Computed values

## V2Se (space group P4/nmm)
LDA results
remark: without LO-TO splitting
highest zone-center phonon frequency: 333 cm⁻¹

## Al3Bi3Ga2P2 (space group R3m)
PET-MAD-S 1.6 (machine-learned potential) results
formation energy: -0.15 eV per atom

## AlInN3Sc (space group C2/m)
PBEsol results
formation energy: -0.96 eV per atom

## VZnBr4 (space group C2/m)
r2SCAN+D3(BJ) results
remark: not the ground state
net magnetic moment: 0.50 μB per atom

## Al3Cu2W3 (space group P3m1)
PET-OMat-S (machine-learned potential) results
volume: 15.8 Å³ per atom

## GaAl3N4 (space group P-4m2), -3.6% biaxial strain in the (001) plane
PBEsol+D3(BJ) results
calculated band gap: 2.90 eV
expt.: Al0.75Ga0.25N (alloy, wurtzite, P63mc): band gap 5.25 eV (film, 300 K, deep-UV photoluminescence)

## InLaMgSr (space group P4mm)
PBEsol results
formation energy: -0.28 eV per atom

## BaNb2O6 (space group P4/mmm)
PBEsol results
remark: doubtful
hole mass (harmonic mean over directions): 1.296 m_e

## BaMgAgGe2 (space group I-4m2)
PBEsol results
resistivity times mean free path, ρλ (in the basal plane): 21.54 10⁻¹⁶ Ω m²
resistivity times mean free path, ρλ (along c): 23.01 10⁻¹⁶ Ω m²
Poisson's ratio (Hill average): 0.222
longitudinal speed of sound in a polycrystal: 4.263 km/s
transverse speed of sound in a polycrystal: 2.548 km/s
elastic Debye temperature: 295.8 K

## CIn2S (space group P-4m2)
PBEsol results
elastic Debye temperature: 314.3 K

## SiSn (space group Cm)
HSE06 results
density of states within about 0.2 eV of the Fermi level: 0.359 states/eV per atom

## CCu3 (space group P6322)
MACE-MPA-0 (machine-learned potential) results
elastic constant C44: 43.26 GPa
Poisson's ratio (Hill average): 0.370
longitudinal speed of sound in a polycrystal: 4.782 km/s
transverse speed of sound in a polycrystal: 2.172 km/s
elastic Debye temperature: 326.2 K

## P2PbZn (space group I-42d), on the lattice of ZnSnP2
HSE06 results
calculated smallest direct gap: 0.787 eV

## magnesium metasilicate (MgSiO3) (space group C2/m)
r²SCAN results
remark: without LO-TO splitting
highest zone-center phonon frequency: 1048 cm⁻¹
expt.: MgSiO3 (R-3): highest zone-centre phonon 802 cm⁻¹ (powder, 293 K, Raman spectroscopy)

## α-oxygen (space group C2/m), at 3 GPa
HSE06+D3 results
change in volume: -24.91 %

## Cd2MgS2Te (space group P3m1)
PET-OMat-S (machine-learned potential) results
remark: without LO-TO splitting
highest zone-center phonon frequency: 286 cm⁻¹

## trigonal lithium niobate, +0.5% biaxial strain in the (11-20) plane
PET-OMat-S (machine-learned potential) results
lowest optical phonon at the zone centre (negative if imaginary): 138.7 cm⁻¹

## H4Li2Mg (space group I4/mmm)
r²SCAN results
remark: without LO-TO splitting
highest zone-center phonon frequency: 1671 cm⁻¹

## Cd2InO8Sc3 (space group R-3m), -2.4% biaxial strain in the (0001) plane
r²SCAN results
lattice constant a: 6.239 Å
lattice constant c: 16.03 Å
density: 5.553 g/cm³
mean distance to the nearest neighbour: 2.117 Å
shortest distance from O to its first shell of neighbours: 2.097 Å
longest distance from O to its first shell of neighbours: 2.182 Å

## pyrite-type silica (space group Pa-3), at 3 GPa
HSE06 results
remark: without LO-TO splitting
highest zone-center phonon frequency: 851 cm⁻¹
expt.: SiO2 (P42/mnm) at ambient pressure: highest zone-centre phonon 966.2 cm⁻¹ (Raman)

## BBaBiS4 (space group C2/m)
r²SCAN results
remark: without LO-TO splitting
highest zone-center phonon frequency: 906 cm⁻¹

## ordered PbCdS1.5Se0.5 (space group R-3m), +1.2% shear strain between [1-100] and [0001]
r²SCAN results
lowest optical phonon at the zone centre (negative if imaginary): 43.99 cm⁻¹

## HLiPt (space group P4/mmm)
HSE06 results
volume: 10.1 Å³ per atom

## Mg5InAl (space group P4/mmm)
SevenNet-0 (machine-learned potential) results
elastic constant C44: 12.01 GPa
Poisson's ratio (Hill average): 0.382
longitudinal speed of sound in a polycrystal: 4.287 km/s
transverse speed of sound in a polycrystal: 1.875 km/s
elastic Debye temperature: 219.1 K